Computed values

Task: estimate the GGA-PBEsol result for a nanosheet of MoSnS4 (on the lattice of ZrSnS4).
Answer: average nearest-neighbor distance ⟨dNN⟩ 2.435 Å, separation of the outermost nuclei along the surface normal 2.770 Å and mean bond length between the Mo site and its 6 nearest neighbours 2.433 Å

Q: What does GGA-PBE give for B1 scandium(III) nitride (+2% biaxial strain in the (001) plane) (remark: without LO-TO splitting)?
A: The highest phonon wavenumber at q = 0 (without LO–TO splitting) is 320 1/cm.
Experimentally, ScN (Fm-3m) has a highest zone-centre phonon of 340.7 cm⁻¹ (film, spectroscopic ellipsometry).

Task: estimate the r²SCAN result for L11 CoPt [R-3m] (remark: doubtful: it includes the strain energy of another functional's geometry).
Answer: E_f -0.06 eV atom⁻¹
Experiment gives CoPt (P4/mmm) a formation enthalpy of -26.8 kJ/mol (ordered).

Q: What does r²SCAN give for a nanosheet of aurous iodide (remark: doubtful: it relaxed to a cell whose proportions differ from the given one's by over 8%)?
A: The EA is 2.94 eV.

Q: What does MACE-MPA-0+D3(BJ) (machine-learned potential) give for YSi2NbO8 [#119]?
A: The compression modulus is 195 GPa.

Q: What does GGA-PBEsol give for 2H-SiC [P63mc] (+2% biaxial strain in the (11-20) plane, other dimensions held)?
A: The min. optical phonon freq. at Γ (imag. as negative) is 252.1 1/cm.

Task: estimate the LDA result for lanthanum hexaboride [#221] (at 2 GPa).
Answer: calculated VBM–CBM gap 0.00 eV

Q: What does GGA-PBE give for a nanosheet of TiSSe (on the lattice of SnSSe)?
A: The average nearest-neighbor distance ⟨dNN⟩ is 2.542 Å, the separation of the outermost nuclei along the surface normal is 2.918 Å and the mean bond length between the Ti site and its 6 nearest neighbours is 2.569 Å.

Q: What does PBE+U give for Sr4Mn9O17 [#5]?
A: The magnetic moment is 1.23 μB per atom.

Q: What does SCAN give for Y3Sc3AlN7 [#160]?
A: The calculated VBM–CBM gap is 0.54 eV.

Task: estimate the PET-OMat-S (machine-learned potential) result for Fe2PtPd2Ni3 [#25].
Answer: compression modulus 121 GPa

Task: estimate the MACE-MPA-0 (machine-learned potential) result for VPtNi [#47] (+3% biaxial strain in the (001) plane).
Answer: ΔE vs. the undeformed cell 31.22 meV atom⁻¹ and average in-plane stress (tensile positive) 11.86 GPa

Task: estimate the PET-MAD-S 1.6 (machine-learned potential) result for Zr5Al2C3 [#166].
Answer: compression modulus 128 GPa

Q: What does GGA-PBE give for tetragonal perovskite lead(II) titanate (-1.2% uniaxial strain along [100])?
A: The lattice constant c is 4.805 Å, the density is 7.160 g/cm³, the average nearest-neighbor distance ⟨dNN⟩ is 1.991 Å, the shortest bond length from O to its first coordination sphere is 1.748 Å, the longest center-to-vertex distance in the O coordination polyhedron is 1.997 Å and the mean lateral strain ε_lat is 0.620 %.
When unstrained PbTiO3 (tetragonal perovskite, P4mm) is measured, a = 3.902, c = 4.143 Å. When unstrained PbTiO3 (tetragonal, P4mm) is measured, the density is 7.94 g/cm³ (calculated from crystal structure).

Task: estimate the GGA-PBEsol result for Sc2HfSiO7 [#8].
Answer: hole effective mass (harmonic mean over directions) 2.961 mₑ

Q: What does HSEsol give for HfZr3Se8 [P-3m1] (+0.5% biaxial strain in the (0001) plane)?
A: The calculated Eg^dir is 0.782 eV.

Task: estimate the MACE-MPA-0 (machine-learned potential) result for RbBiRu2O6 [#123].
Answer: E_f -1.18 eV atom⁻¹

Q: What does r²SCAN give for Mg2CoF6 [P-31c]?
A: The magnetic moment is 0.33 μB per atom.

Task: estimate the GGA-PBEsol result for Zn5S4Se [#119].
Answer: average volume per atom 19.8 Å3/atom

Task: estimate the GGA-PBEsol result for HfSiC2 [P63mc] (+0.5% biaxial strain in the (0001) plane).
Answer: calculated Eg^dir 1.027 eV

Q: What does PET-OMAD-S (machine-learned potential) give for TiMo3CN3 [#156] (+0.8% biaxial strain in the (0001) plane)?
A: The average volume per atom is 9.9 Å3/atom.

Q: What does LDA give for K3NaCrCl6 [#166]?
A: The DOS within ~0.4 eV of EF is 0.237 states/eV per atom, the spin polarisation in the vicinity of the Fermi level is 100 % and the largest local magnetic moment (spin contribution) is 3.384 μ_B.

Q: What does GFN1-xTB (tight binding) give for clausthalite (lead monoselenide) (-1.6% uniaxial strain along [110])?
A: The average volume per atom is 25.9 Å3/atom.
In experiments on unstrained PbSe (Fm-3m), the volume is 28.67 Å³/atom (298 K, diffraction).

Q: What does PET-MAD-S 1.6 (machine-learned potential) give for Ga3AlN3P [#156] (+6.75% shear strain between [0001] and [1-100])?
A: The ΔE vs. the undeformed cell is 11.74 meV atom⁻¹ and the shear component of the stress tensor is 4.015 GPa.

Task: estimate the MACE-MPA-0 (machine-learned potential) result for WMoGeSi3 [P4mm] (-1% biaxial strain in the (001) plane).
Answer: ΔE vs. the undeformed cell 5.160 meV atom⁻¹ and average in-plane stress (tensile positive) -6.078 GPa

Q: What does GGA-PBEsol give for C54 TiSi2 [Fddd] (at 3 GPa)?
A: The longest center-to-vertex distance in the Si coordination polyhedron is 2.748 Å and the relative change in volume ΔV/V0 is -1.881 %.

Task: estimate the r²SCAN result for KAg4In6 [#187].
Answer: DOS within ~0.4 eV of EF 0.301 states/eV per atom

Task: estimate the GGA-PBE result for Sc2Al3GaN6 [#99].
Answer: average volume per atom 9.9 Å3/atom

Q: What does LDA give for ZrSi2GeO8 [#2]?
A: The hole effective mass (harmonic mean over directions) is 1.623 mₑ.

Q: What does PET-MAD-S 1.6 (machine-learned potential) give for Mg2PCl [#156]?
A: The G_VRH is 21.25 GPa, the Young's modulus (Voigt–Reuss–Hill average) is 56.36 GPa, the elastic tensor component C11 is 98.01 GPa, the elastic tensor component C12 is 37.15 GPa, the elastic tensor component C13 is 26.49 GPa and the elastic tensor component C33 is 109.5 GPa.

Task: estimate the rigid-ion Morse (force field) result for Sn3SiO8 [Cmmm].
Answer: average volume per atom 11.0 Å3/atom

Task: estimate the r²SCAN result for rock-salt KBr [Fm-3m] (at 2 GPa).
Answer: hole effective mass (harmonic mean over directions) 1.227 mₑ and melting temperature 1198 K
Measurements on KBr (cubic, Fm-3m) at ambient pressure find a melting point of 730 °C (single crystal).